Calculated properties

compound & symmetry & system & method & remark & result & experiment \\
\hline
tau4-FeAl$_{3}$Si$_{2}$ & Pbcn & Co at the Fe position, sublattice concentration 1/4 & DFT (LDA) & - & density of states within about 0.4 eV of the Fermi level 0.237 states/eV per atom & - \\
HgCr$_{2}$O$_{4}$ & Fd$\bar{3}$m & - & DFT-r2SCAN & - & lattice constant a 8.709 Å & a = 8.658 Å (powder) \\
TeSe$_{2}$ & R$\bar{3}$m & two-dimensional crystal, 2-layer & r2SCAN+D3(BJ) & doubtful: the reference from which the result counts may be unsound & ionization energy 5.70 eV & - \\
rhombohedral perovskite LaGaO$_{3}$ & - & neutral La-site vacancy, 30 atoms per supercell & DFT-r2SCAN & - & net spin moment of the cell 3 μB; largest spin moment on one atom 0.609 μB & - \\
FeF$_{2}$ & C2/m & - & HSE03 & not the ground state & net magnetic moment 1.33 μB/atom & FeF2 (amorphous): saturation moment per atom = 1.3 μB (film, approximate; saturated at high field, below 21 K, magnetization) \\
Pt3Ni4 & Immm & - & DFT-PBEsol & - & volume 12.5 Å³/atom & - \\
Sr2TiPbO6 & P21/c & neutral O vacancy (site 3 of 3), 40-atom cell & DFT-r2SCAN & - & theoretical widest gap near the Fermi level 1.675 eV; theoretical gap between filled and empty levels 1.675 eV & - \\
Heusler NbCo2Al & Fm-3m & - & DFT-HSE06 & - & density of states within about 0.4 eV of the Fermi level 0.275 states/eV per atom; spin polarisation near the Fermi level 7.43 %; largest spin moment on one atom 1.396 μB & ordered moment = 0.67 μB (for Co) \\
LiCl & P63/mmc & - & SCAN & - & theoretical band gap 7.33 eV & LiCl (Fm-3m): band gap = 9.4 eV \\
NiCuAl$_{2}$ & R3m & (11$\bar{2}$0) facet, 5.5 Å thick & DFT (LDA) & - & work function 4.41 eV & - \\
Ti$_{2}$Nb & I4/mmm & (001) facet, 4.4 Å thick & HISS & - & work function 3.20 eV & - \\
MnIr$_{3}$Al$_{2}$ & P4/mmm & Sn at the Al position, sublattice concentration 1/8 & DFT-PBEsol & - & density of states within about 0.4 eV of the Fermi level 0.397 states/eV per atom; net spin moment of the cell 0.039 μB; largest spin moment on one atom 3.613 μB & - \\
Ag$_{2}$AlGaTe$_{4}$ & P2$_{1}$ & - & HSE12 & - & theoretical band gap 1.85 eV & - \\
V$_{3}$AsN & Cmcm & - & DFT-HSE06 & doubtful: it includes the strain energy of another functional's geometry & formation energy -0.86 eV/atom & - \\
Ca$_{4}$MgGa$_{3}$ & P4/mmm & - & DFT-r2SCAN & - & density of states within about 0.4 eV of the Fermi level 0.434 states/eV per atom & - \\
Y$_{8}$Sn$_{5}$Bi & I$\bar{4}$ & - & v2-sregTM & - & density of states within about 0.4 eV of the Fermi level 0.673 states/eV per atom & - \\